Simulation summary

Task: estimate the PBE+D3 result for Be3Al2Si6O18 beryl.
Answer: electronic dielectric constant 2.53

Task: estimate the LAK result for thorium oxysulfide [P4/nmm].
Answer: lattice constant a 4.014 Å and lattice constant c 6.858 Å
As measured, it has a = 3.96, c = 6.73 Å (PbFCl type).

Task: estimate the rev-vdW-DF2 result for KAl3(SO4)2(OH)6 [R-3m].
Answer: lattice constant a 7.023 Å and lattice constant c 17.164 Å
Experiment gives it a = 6.97, c = 17.39 Å (alunite).

Task: estimate the PBE+D3 result for CuHg(SeO3)2 [P2_1/c].
Answer: lattice constant a 7.634 Å, length of lattice vector b 10.541 Å, lattice constant c 7.442 Å and unit cell parameter beta 94.54 °

Q: What does HSE06+D3 give for tantalum trichloride [C2/m]?
A: The lattice constant a is 6.107 Å, the length of lattice vector b is 9.749 Å, the lattice constant c is 6.279 Å and the unit cell parameter beta is 106.83 °.

Task: estimate the DD-r²SCANH result for osmium ditelluride [Pa-3] (HSE06-optimized structure) (remark: without spin–orbit coupling, which may invert its bands).
Answer: calculated energy gap 0.39 eV

Q: What does PBE+D3 give for MgZn2-type ScFe2?
A: The local spin moment on Sc is 0.33 Bohr magnetons and the local spin moment on Fe is 1.58 Bohr magnetons.

Q: What does PBE0 give for Ba3InS4Cl [I4/mcm]?
A: The calculated smallest direct gap is 4.71 eV.

Q: What does r²SCANh give for B1 rubidium fluoride?
A: The TO(Γ) frequency is 159 1/cm.
Measurements on it find a zone-centre TO phonon of 154 cm⁻¹.

Q: What does vdW-DF3-opt2 give for Ir3Ge7-type molybdenum antimonide?
A: The lattice constant a is 9.619 Å.
Experiment gives it a = 9.569 Å (cubic Ir3Ge7-type, 300 K, powder X-ray diffraction).

Q: What does r²SCAN+rVV10 give for rock-salt europium selenide (remark: without LO-TO splitting)?
A: The highest phonon wavenumber at q = 0 (without LO–TO splitting) is 141 1/cm.
As measured, EuSe (Fm-3m) has a zone-centre TO phonon of 134 cm⁻¹ (cubic, 2 K, IR measurement).

Task: estimate the r²SCANh result for type-I clathrate K4Si23.
Answer: mean atomic volume 20.1 Å³/atom
In the lab, it shows a volume of 20.24 Å³/atom (diffraction).